First-principles data

We ran r²SCAN+D3(BJ) on C3H9ClSi (space group P21/m) (at 2 GPa) and found that its atomic volume is 9.3 Å³/atom. Measurements on C3H9ClSi (P21/m) at ambient pressure find a volume of 11.72 Å³/atom (157 K, diffraction).
When Sn5SSe5Te4 (space group P3m1) (+1% biaxial strain in the (0001) plane) is calculated with rev-vdW-DF2, the atomic volume is 28.2 Å³/atom.
We ran WC on RbBiCl6 (space group R-3m) and found that its atomic volume is 33.1 Å³/atom.
We ran Tersoff (force field) on ordered Ge0.875Si0.125 (space group P-4m2) and found that its atomic volume is 22.3 Å³/atom.
When Cu3AgTiTe4 (space group I222) (-1.6% biaxial strain in the (001) plane) is calculated with PET-OMAD-S (machine-learned potential), the atomic volume is 23.9 Å³/atom.
We ran MACE-MPA-0 (machine-learned potential) on Y2Pt6Al (space group C2/m) and found that its atomic volume is 18.4 Å³/atom.
We ran GGA-PBEsol on CrCoAl (space group I4mm) and found that its atomic volume is 11.5 Å³/atom.
We ran PET-MAD-S 1.6 (machine-learned potential) on Sr4Zr3O10 (space group I4/mmm) (+2% uniaxial strain along [110]) and found that its atomic volume is 14.9 Å³/atom.
We ran SevenNet-0 (machine-learned potential) on Li4NpO5 (space group I4/m) and found that its atomic volume is 10.1 Å³/atom.
When AlGa4PAs4 (space group R3m) is calculated with GFN1-xTB (tight binding), the atomic volume is 23.2 Å³/atom.
When SrCa2WN4 (space group Pmn21) is calculated with r²SCAN, the atomic volume is 17.6 Å³/atom. In the lab, SrCa2WN4 (Pbca) shows a volume of 16.82 Å³/atom (diffraction).
We ran HSE on HfTiFe3P2 (space group R3m) and found that its atomic volume is 12.3 Å³/atom.